When AgHBrI (#6) is calculated with DFT-r2SCAN, the direction-averaged optical dielectric constant is 4.016 and the directionally averaged long-wavelength refractive index is 2.004. We ran DFT-HSE06 on AgSnBi (F-43m) and found that its formation enthalpy is 0.1 eV atom⁻¹. When MoCuAl₄ (#139) is calculated with DFT-HSE06, the calculated band gap is 0.0 eV. We ran DFT-r2SCAN on VNi₃ (#69) and found that its mean atomic volume is 11 Å³ per atom. As measured, VNi3 (I4/mmm) has a volume of 11.14 Å³/atom (diffraction).